Task: estimate the GGA-PBEsol result for Ta4AlC2As (No. 187).
Answer: volume 14 Å³ per atom

Task: estimate the WC result for SnGe5C2 (Cmm2).
Answer: density of states within about 0.2 eV of the Fermi level 0.210 states/eV per atom

Q: What does GGA-PBEsol give for Sc2YAlN4 (No. 156) (on the lattice of Sc2InAlN4)?
A: The computed band gap is 2.4 eV.

Task: estimate the r²SCAN result for MgZrIrIn (No. 216).
Answer: formation energy -0.6 eV per atom

Task: estimate the MACE-MPA-0 (machine-learned potential) result for HfVInN (No. 164).
Answer: lowest optical phonon at the zone centre (negative if imaginary) 48.88 cm⁻¹

Task: estimate the WC result for TiCo2In (No. 225).
Answer: density of states within about 0.2 eV of the Fermi level 0.450 states/eV per atom, mean Fermi velocity 3.398 10⁵ m/s, spin polarisation near the Fermi level 73.83 % and largest spin moment on one atom 0.663 μB

Task: estimate the HSE result for SrAuP (P-6m2).
Answer: density of states within about 0.2 eV of the Fermi level 0.150 states/eV per atom

Q: What does optB86b-vdW+U give for MgHfSiO5 (No. 15)?
A: The mean electron effective mass is 0.48 electron masses.

Q: What does HISS give for SrCoRuGe2 (No. 119)?
A: The lowest optical phonon at the zone centre (negative if imaginary) is 127.7 cm⁻¹.

Q: What does r²SCAN give for MgLaCu2 (No. 225)?
A: The lattice constant a is 6.876 Å, the density is 5.932 g/cm³, the mean distance to the nearest neighbour is 2.977 Å, the shortest distance from Mg to its first shell of neighbours is 2.977 Å and the longest distance from Mg to its first shell of neighbours is 2.977 Å.

Task: estimate the MACE-MPA-0 (machine-learned potential) result for AgAlO2 (Pna21).
Answer: lowest optical phonon at the zone centre (negative if imaginary) 38.94 cm⁻¹

Q: What does HSE give for Ba3SiO (Imma)?
A: The computed band gap is 0.4 eV.
As measured, Ba3SiO (orthorhombic inverse perovskite, Pnma) has a band gap of 0.62 eV (ceramic, 300 K, diffuse reflectance).

Task: estimate the HSE06+D3(BJ) result for Zr3Te2 (I4/mmm).
Answer: formation energy -0.9 eV per atom

Q: What does MACE-MPA-0 (machine-learned potential) give for ordered RbCuTe0.5Se0.5 (No. 38) (remark: without LO-TO splitting)?
A: The highest zone-center phonon frequency is 303 cm⁻¹.

Q: What does optB86b-vdW give for Mo2Si (P-62m)?
A: The density of states within about 0.2 eV of the Fermi level is 0.617 states/eV per atom.

Task: estimate the HSE result for ordered SrSb0.5As2.5 (No. 8) (remark: doubtful: it includes the strain energy of another functional's geometry).
Answer: energy of mixing from SrSb3 and SrAs3 in the C2/m structure 7.355 meV/atom

Q: What does DD-PBE0 give for MgBeSi2P4 (No. 82)?
A: The computed smallest direct gap is 1.933 eV.

Task: estimate the PET-OMat-S+D3(BJ) (machine-learned potential) result for W2MoS6 (No. 8) (remark: without LO-TO splitting).
Answer: highest zone-center phonon frequency 439 cm⁻¹

Q: What does GGA-PBEsol give for AlNb5 (No. 65) (at 7.5 GPa)?
A: The density of states within about 0.2 eV of the Fermi level is 0.850 states/eV per atom.

Q: What does PET-OMat-S (machine-learned potential) give for ordered Ba0.5Ca0.5MgIn (No. 164)?
A: The volume is 32 Å³ per atom.

Q: What does DD-r2SCANH give for CdHgZnTe3 (No. 8)?
A: The computed band gap is 1.2 eV.

Q: What does LDA give for SrSi (R-3m) (on the lattice of SrAl)?
A: The density of states within about 0.2 eV of the Fermi level is 0.665 states/eV per atom and the mean Fermi velocity is 4.941 10⁵ m/s.

Q: What does GGA-PBEsol give for NbV2CN2 (No. 38)?
A: The resistivity at 300 K is 33 μΩ cm.

Q: What does HSE give for TiHfWC3 (No. 44)?
A: The formation energy is -0.7 eV per atom.